Calculated properties

crystal & symmetry & case & theory & remark & result & expt. \\
\hline
InAl7N8 & Cm & - & r2SCAN & no self-trapped carrier was found & self-trapped hole (STH) binding energy 0.00 eV & - \\
CdAg$_2$GeTe$_2$Se$_2$ & #5 & - & r2SCAN & - & formation enthalpy -0.28 eV/atom & - \\
TlVCl3 & P63/mmc & (11-20) surface & r2SCAN+rVV10 & - & E$_{surf}$ 0.25 J/m2 & - \\
HfTiSi & I4/mmm & no spin & r2SCAN & - & formation enthalpy -0.76 eV/atom & - \\
ZrCu$_2$Li$_2$Se$_4$ & #12 & - & r2SCAN+rVV10 & - & density 5.30 g/cm^3; energy relative to competing phases 27 meV atom⁻¹; crystal binding energy relative to isolated atoms 4.19 eV/atom & - \\
OsBaK$_2$O$_6$ & #14 & spin-unpolarized & r2SCAN & - & density 5.00 g/cm^3; crystal binding energy relative to isolated atoms 4.67 eV/atom & - \\
Ti$_2$AsPo$_2$(0001) surface & #166 & - & r2SCAN+rVV10 & - & WF 4.56 eV & - \\
ZnBe$_4$Ni$_5$(001) surface & #123 & - & PET-MAD, on structures that it relaxed and DFT didn't & on (001), nearest to Ni & MLIP activation barrier E$_a$ for H$_2$ dissociation from the gas phase at MLIP-optimized geometries 0.48 eV; energy of the H$_2$ dissociation transition state, optimised and evaluated with a machine-learned interatomic potential 0.48 eV & - \\
BaMo$_3$O$_{10}$ (barium trimolybdate) & #14 & - & HSE06 & - & magnetic moment per atom 0.00 μB/atom & - \\
Cu$_5$LaSi$_3$ & #62 & - & r2SCAN, with faces that a learned potential relaxed and DFT didn't & - & E$_f$ (5 nm NP, from slabs relaxed by MLIP, not DFT) -0.141 eV/atom & - \\
NiPt3Ga & Cmcm & - & r2SCAN & - & magnetic moment per atom 0.24 μB/atom & - \\
Ga$_2$Mg$_2$Te$_2$S$_3$ & #164 & - & HSE06 & - & calculated energy band gap 2.03 eV & - \\
zinc silicate-II & - & arsenic interstitial defect (As$_{\mathrm{i}}$) & the study of a defect (r2SCAN, against HSE06's band edges) & - & defect formation energy E$_f$ (E$_F$ at midgap, most favorable chemical potentials) 3.92 eV; interstitial formation energy at mid-gap (elemental reference) 3.92 eV & - \\
Sr$_4$As$_3$ & #55 & - & r2SCAN+rVV10 & - & average volume per atom 30.3 Å3/atom & volume 30.46 Å³/atom (diffraction) \\
AlCoSi & #11 & - & r2SCAN & - & magnetic moment per atom 0.00 μB/atom & - \\
ordered Sn$_{0.25}$Si$_{0.75}$ & #115 & - & r2SCAN+rVV10 & - & relative area of the {001} form in the equilibrium morphology 0.0 % & - \\
VTa$_8$Tm$_7$C$_{16}$ & #2 & - & r2SCAN & - & average volume per atom 12.4 Å3/atom & - \\
ScHf5N4 & C2/m & (201) surface & LDA & - & WF 4.16 eV & - \\
Sc$_3$Sb & #63 & - & r2SCAN+rVV10 & - & average volume per atom 23.4 Å3/atom & - \\
Hf3MnFe8 & R3m & - & r2SCAN & - & magnetic moment per atom 1.59 μB/atom & - \\
B2 ruthenium aluminide(110) surface & - & - & r2SCAN & - & E$_{ad}$ (intact CH$_4$, r2SCAN) -0.12 eV & - \\
HfSe2S & P21/m & - & HSEsol & - & formation enthalpy -1.28 eV/atom & - \\
Rh$_2$YSi$_2$ & #139 & - & r2SCAN & - & shear modulus 96 GPa; Young's modulus 242 GPa & - \\
Mo$_6$AgS$_8$ & #148 & - & r2SCAN & - & density 5.69 g/cm^3; energy relative to competing phases 31 meV atom⁻¹; crystal binding energy relative to isolated atoms 4.77 eV/atom; N(E$_F$) 0.53 per eV per atom & - \\
In$_4$HgAs$_4$Se & #160 & - & r2SCANh & - & average volume per atom 28.4 Å3/atom & - \\
Ru$_2$BaB$_2$(001) surface & #139 & - & the study of adsorption in HSE06 (starting from r2SCAN's structures) & - & E$_{ad}$ of H using HSE06 -0.07 eV & - \\
GeBrF & P212121 & - & r2SCAN+rVV10 & - & calculated direct gap E$_g$^dir 3.75 eV & - \\
NiCu$_7$Sr$_{16}$O$_{28}$ & #1 & - & r2SCAN+U & - & formation enthalpy -2.23 eV/atom & - \\
BeZnGe$_2$N$_4$ & #7 & - & G0W0@r2SCAN (with r2SCAN's spin-orbit coupling added) & - & calculated G0W0+SOC direct band gap 4.31 eV; calculated E$_g$,dir − E$_g$ (G0W0+SOC) 0.00 eV & - \\
In$_2$MgCa$_3$ & #65 & - & r2SCAN & - & shear modulus 21 GPa; Young's modulus 52 GPa & - \\
Al$_{36}$OsTi$_{36}$Zr$_{35}$ & #166 & spin-unpolarized & r2SCAN & - & density 5.08 g/cm^3; crystal binding energy relative to isolated atoms 5.04 eV/atom; N(E$_F$) 0.891 per eV per atom & - \\
Bi$_2$AgS$_3$Cl & #11 & - & r2SCAN+rVV10 & - & calculated energy band gap 0.96 eV & - \\